Sc2InN3 (C2/m), C2/m order with 50% unlike pairs by DFT (LDA) → theoretical band gap 0.90 eV
Cu2S (Pn-3m) by hybrid DFT (HSE06) → theoretical band gap 2.10 eV [measured: Cu2S (chalcocite, P21/c): band gap = 1.2 eV (direct)]
AgCuZrS3 (Cmcm) by HSEsol → theoretical band gap 1.38 eV
Pb2ZnSSe2 (Cm) by HSE06@PBE → theoretical band gap 1.65 eV
RuCuAl4 (P4/mmm), +4.5% shear strain between [100] and [001] by DFT-PBEsol → theoretical band gap 0.00 eV
MoWO6 (P4mm), +2.4% biaxial strain in the (110) plane by WC (remark: doubtful: the cells may differ in a second way, such as a distortion that only some of them made, so their differences needn't come from the stated change) → theoretical band gap 0.37 eV
PtAl (R-3m) by DFT-PBE → theoretical band gap 0.00 eV [measured: PtAl (P213): band gap = 0 eV (a metal, no gap)]
titanium aluminide (TiAl) (P-6m2), +0.8% biaxial strain in the (11-20) plane by DFT (r2SCAN) → theoretical band gap 0.00 eV [measured: unstrained TiAl (P4/mmm): band gap = 0 eV (metallic, no gap)]
HfSSe (P3m1), +2% biaxial strain in the (0001) plane by optB88-vdW → theoretical band gap 0.98 eV
YAH (yttrium orthoaluminate) by RPBE → theoretical band gap 3.56 eV
ScAlN2 (P-6m2) by DFT-PBE → theoretical band gap 1.66 eV
LiCoF4 (P21/c), -1% uniaxial strain along [100] by DFT-PBE (remark: not the ground state; doubtful) → theoretical band gap 0.24 eV